Computed values

chalcopyrite MgSiAs₂; HSE06+D3; theoretical energy gap: 1.68 eV [expt.: band gap 1.83 eV]
Cd₅Te₄S (space group Imm2, orthorhombic); DD-r2SCANH with spin-orbit coupling; theoretical energy gap: 1.49 eV
(101̄0)-oriented AgCu₂Y₆ surface (space group P6̄2m, hexagonal); r2SCAN+rVV10; surface energy: 1.30 J/m^2
(100)-oriented NbTlOI₄ surface (space group C2, monoclinic); r2SCAN+rVV10; valence band maximum below the vacuum level: 6.13 eV
Zn₃HgO₄ (space group Pmn2₁, orthorhombic); r2SCAN; net spin moment: 0.00 μ_B/atom
GaCo₅Tc₆ (space group Pmma, orthorhombic); r2SCAN (remark: the magnetic order is undecided); net spin moment: 0.00 μ_B/atom
(021)-oriented ZrGe₂ surface (space group Cmcm, orthorhombic); r2SCAN (remark: on (021), next to Ge and Zr); E_a(H₂* dissociation, r2SCAN): 0.45 eV; energy barrier for dissociating gaseous H₂ on the surface (r²SCAN): 0.34 eV; r2SCAN final-state (FS) energy of H₂ split into neighbouring adsorbates: -0.21 eV; transition-state energy E_TS for dissociative adsorption of H₂ (r²SCAN): 0.34 eV
Ga₂ZnS₄ (space group P4̄2m, tetragonal); r2SCAN+rVV10; E_form: -0.89 eV/atom
Ti₃ScN (space group Pm3̄m, cubic); r2SCAN; cell volume per atom: 15.4 A^3/atom
ScZn₄Ba₃LiSi₄TeO₂₀ (space group C2, monoclinic); r2SCAN; net spin moment: 0.00 μ_B/atom
Mn₄RbSe₈ (space group R3̄m, rhombohedral); r2SCAN+U; shear elastic modulus: 9 GPa; modulus of elasticity in tension: 22 GPa
NaGeTaO5 (space group C2/c); HSE06; theoretical energy gap: 5.16 eV
Cu₃BiO₆ (space group Cmmm, orthorhombic); r2SCAN; shear elastic modulus: 61 GPa; modulus of elasticity in tension: 163 GPa
perovskite ZnGeO₃ (space group Pnma, orthorhombic), Mg at the Ge position (Mg(Ge)); r2SCAN, against HSE06's band edges; deepest defect level measured from the nearest band edge: 1.03 eV
(101)-oriented GaPd₂La surface (space group Pnma, orthorhombic); r2SCAN (remark: on (101), S next to La, H to La and Pd); E_a(H₂S* dissociation, r2SCAN): 0.07 eV; transition-state energy E_TS for dissociative adsorption of H₂S (r²SCAN): -0.66 eV
HgBiAs (space group Pmn21); r2SCAN+rVV10; cell volume per atom: 27.0 A^3/atom
Pd₃S₂ (space group R32, rhombohedral); r2SCAN; crystallographic density D_x: 7.41 g cm⁻³; energy relative to the most stable decomposition products: 114 meV atom⁻¹; cohesive energy: 3.92 eV/atom; DOS at the Fermi level: 0.36 per eV per atom
CdYRbS₃ (space group Cmcm, orthorhombic); r2SCAN+rVV10; minimum interband spacing to the next-higher band over near-edge electron states: 0.17 eV; electron effective mass in the lightest direction: 0.36 m_e; maximum directional electron effective mass: 0.97 m_e; splitting between the spin-up and spin-down conduction band minima: 0.00 eV; energy of the next band above the CBM at the same k-point, relative to the CBM: 0.36 eV; smallest separation ΔE_min to the next band for near-edge hole states: 0.00 eV
Cd2GeP4 (space group Pnma), (013) surface; r2SCAN; surface energy: 0.65 J/m^2
(0001)-oriented Hf₆CN₂ surface (space group P3̄1m, trigonal); PBEsol; surface energy: 2.11 J/m^2
NZP-type BaTi₄P₆O₂₄, Na at the Ba position (Na(Ba)); the study of a defect (r2SCAN, against HSE06's band edges, with one trapped carrier's self-interaction removed); energy of formation of the defect with the Fermi energy at the gap centre, in the growth limit that favours it: 0.21 eV
Bi2CoMnO6 (space group C2/c); r2SCAN+U; E_form: -1.51 eV/atom
In₃CdAsTe₄ (space group P1, triclinic); HSE06; theoretical minimum direct band gap: 1.35 eV; theoretical E_g (with SOC): 1.09 eV
SbTeSe (space group C2/m, monoclinic); r2SCAN+D4; E_form: -0.15 eV/atom